## NaLi5BeTe4 (space group #15)
optB86b-vdW results
volume: 24.1 Å³ per atom

## Y5Th2Sc2 (space group Cmcm)
r2SCAN+rVV10 results
volume: 31.1 Å³ per atom

## CaMg4O5 (space group #166)
DFT-r2SCAN results
volume: 10.1 Å³ per atom

## ScOF (space group C2/m)
r2SCAN+rVV10 results
volume: 14.2 Å³ per atom
measured: ScOF (P21/c): volume 11.46 Å³/atom (diffraction)